compound	symmetry	system	measured	functional	computed band gap [eV]
ScSbO₄	P2₁/c, No. 14	-	-	HSE	4.09
SiO₂	Fddd, No. 70	-	SiO2 (P3221): optical gap = 9.65 eV (low-loss EELS onset)	HSE	7.73
InSi₂P	Cmcm, No. 63	-	-	r²SCAN+rVV10	0.58
β-NaVO3	Pnma	-	NaVO3 (C2/c): band gap = 3.1 eV (powder, 295 K, diffuse reflectance)	HSE	4.68
NaCl-type GaN	-	-	GaN (adamantine): band gap = 3.4 eV (300 K)	HSE	1.94
BOF	Pbca, No. 61	-	-	GW (G0W0 from r²SCAN)	13.41
CaFe2O4-type Ga₂CaO₄	-	-	-	PBE0	5.82
MgZn2Se3	Cc	-	-	DD-r²SCANH with spin-orbit coupling	3.25
ordered Zr₀.₅Ti₀.₅O₂	P2/c, No. 13	-	Zr0.5Ti0.5O2 (alloy, Pbcn): band gap = 3.65 eV (diffuse reflectance at room temperature)	DD-r²SCANH with spin-orbit coupling	5.12
Bi₂O₅Te	P1, No. 1	-	Bi2O5Te (Aem2): band gap = 3.21 eV	r²SCAN+rVV10	2.49
Be₇Mg₃LiBN₈	P3m1, No. 156	-	-	HSE	5.22
CdI2-type PtO₂	-	-	PtO2 (P-3m1): band gap = 1.8 eV (nanostructure, quoted from Jin et al.)	rev-vdW-DF2	1.30
Mg₃K₆H₄F₈	I4̄m2, No. 119	-	-	DD-RSH-CAM	7.37
In₂Cd₂MgAs₂Se₂S	Imm2, No. 44	-	-	DD-r²SCANH with spin-orbit coupling	1.28
GaInSe₅	Cc, No. 9	-	-	r²SCAN	1.61
CoBiSe	P2₁3, No. 198	-	-	r²SCAN+rVV10	0.39
BeSr₂Si₂O₇	P4̄2₁m, No. 113	-	-	HSE	6.80
HgI₂	Cmce, No. 64	-	HgI2 (red tetragonal, P42/nmc): band gap = 2.1 eV (300 K)	HSE06+D3	2.38
Zn₂MgO₃	Imm2, No. 44	-	Zn2MgO3 (alloy, P63mc): band gap = 3.99 eV (film, optical transmission)	HSE	3.19
BaAl2Si2	Pnma	-	-	r²SCAN+rVV10	0.00
BiSn₂CaLi₆	Immm, No. 71	-	-	r²SCAN	0.00
Ti₄Mg₈C₂O₉N	P3̄m1, No. 164	-	-	r²SCAN	0.00
TaMg₃ON₃	R3m, No. 160	-	-	TASK	2.31
TiGeWO₆	Cc, No. 9	start: r²SCAN	-	GW (G0W0 from r²SCAN)	2.54
ordered KIn₀.₅Ga₀.₅Sn₂	P2₁2₁2₁, No. 19	-	-	HSE	0.94
Hg₄NiAs₄P₆	F4̄3m, No. 216	-	-	r²SCAN+rVV10	0.00
Ca2MgTe3	R-3m	-	-	G0W0 with spin-orbit coupling	2.63
YGeO₆As	P2₁/m, No. 11	-	-	DD-r²SCANH with spin-orbit coupling	6.37
Al₂Be₂CSe₃	P4̄m2, No. 115	-	-	r²SCAN	1.24
ZnNiO3	R-3	-	-	r²SCAN+U	1.43
Sn₃TiHf₄O₁₆	P2, No. 3	-	-	HSE	4.97
SiSe₂	Ibam, No. 72	-	SiSe2 (phase not stated): band gap = 2.4 eV	HSE	3.25